DFT results

compound; symmetry; system; expt.; method; remark; result
titanium aluminide; P2/m; applied [001]–[010] shear of +4.5%; -; r2SCAN; -; density of states within about 0.2 eV of the Fermi energy 0.648 states/eV per atom
Sb2STe2; P3m1; -1.2% biaxial strain in the (0001) plane; -; PBE+D3(BJ); -; atomic volume 28.1 Å^3/atom
rock-salt TaC; Fm-3m; -2% uniaxial strain along [111]; -; PBEsol; -; "density of states within about 0.2 eV of the Fermi energy 0.307 states/eV per atom; average Fermi velocity 9.604 10⁵ m/s; strain energy 5.967 meV per atom; applied uniaxial stress (σ > 0 for tension) -8.854 GPa"
RuCoIr; I4mm; -; -; PBEsol; -; "Drude ħω_p (c-axis component) 6.301 eV; direction-averaged ρλ 4.585 10⁻¹⁶ Ω m²; resistivity–mean free path product in the basal plane 4.033 10⁻¹⁶ Ω m²; ρ0 × λ (∥ c) 6.314 10⁻¹⁶ Ω m²"
TiFeO3; R3c; -; TiFeO3 (R-3): volume 10.53 Å³/atom (diffraction); PBEsol; -; atomic volume 10.1 Å^3/atom
Hf₂SnO₆; Immm; -; -; PBEsol; doubtful; electron effective mass 0.66 m_e
Ca₃BiTaO₇; I4mm; at a pressure of 1 GPa; -; vdW-DF-C09; -; atomic volume 15.6 Å^3/atom
AgAsNF; R3m; -; -; PBE+D3(BJ); -; "ρ_calc 6.640 g/cm3; mean NN distance 2.223 Å; unit-cell parameter a 3.054 Å; lattice constant c 20.05 Å; average nearest-neighbor distance at the 3-coordinate Ag site 2.410 Å"
Ta4SnSe10; R3m; -1.2% biaxial strain in the (0001) plane; -; PBE+D3(BJ); doubtful; density of states within about 0.4 eV of the Fermi energy 0.632 states/eV per atom
CoNi4Si10; I4/mmm; -1% uniaxial strain along [100]; -; SevenNet-l3i5 (machine-learned potential); -; "strain energy 0.287 meV per atom; applied uniaxial stress (σ > 0 for tension) -0.690 GPa"
InScO₃; P6₃/mmc; -; -; PBEsol; -; "ρ_calc 5.427 g/cm3; mean NN distance 2.078 Å; unit-cell parameter a 3.425 Å; lattice constant c 12.52 Å; average nearest-neighbor distance at the 5-coordinate Sc site 2.028 Å"
Al2PAs; R3m; -; -; r2SCAN+D3(BJ); -; electron effective mass 0.32 m_e
Ruddlesden-Popper Sr2HfO4; I4/mmm; -; -; PET-OMat-S (machine-learned potential); -; atomic volume 15.5 Å^3/atom
zincblende zinc sulfide; F-43m; -; band gap 3.8 eV (zincblende, direct); PBE+D3(BJ); -; theoretical band-gap energy 2.21 eV
Ba₂CuTeSe₆; I4/m; at a pressure of 1.5 GPa; -; PET-OMat-S (machine-learned potential); -; atomic volume 28.3 Å^3/atom
CuMnF₄; Cmmm; -; -; PBE+U; -; ΔHf -2.39 eV atom⁻¹
MgHg₂Te₃; I-4m2; uniaxial [110] strain of -2.4%; -; PBEsol; -; mean lateral strain ε_lat 1.004 %
SnHg₂SeTe₂; P-3m1; -; -; PBEsol; -; ΔHf -0.18 eV atom⁻¹
CdSn₅O₆; Cm; -; -; LDA; -; atomic volume 16.6 Å^3/atom
ZrNi₄Zn; F-43m; ε_biax = +1.6% in the (110) plane; -; PBEsol; -; "density of states within about 0.2 eV of the Fermi energy 0.629 states/eV per atom; strain energy 6.011 meV per atom; half-trace of the in-plane stress tensor (compression negative) 4.820 GPa"
TaSi3C2Ge2; Cm; -; -; LAK; doubtful: it includes the strain energy of another functional's geometry; ΔHf 0.19 eV atom⁻¹
Cd4HgSe5; Cm; -; -; Stillinger-Weber (force field); -; "Voigt–Reuss–Hill shear modulus 28.43 GPa; Hill-averaged Young's modulus 72.39 GPa"
bcc indium; -; -; -; r2SCAN; -; "density of states within about 0.2 eV of the Fermi energy 0.455 states/eV per atom; average Fermi velocity 15.63 10⁵ m/s; elastic stiffness c11 38.08 GPa; elastic stiffness c12 45.05 GPa; elastic stiffness c44 6.25 GPa"
TaTi₃Si₄; Pmmm; -; -; PET-OMat-S (machine-learned potential); without LO-TO splitting; maximum zone-center phonon frequency (no LO-TO splitting) 382 cm⁻¹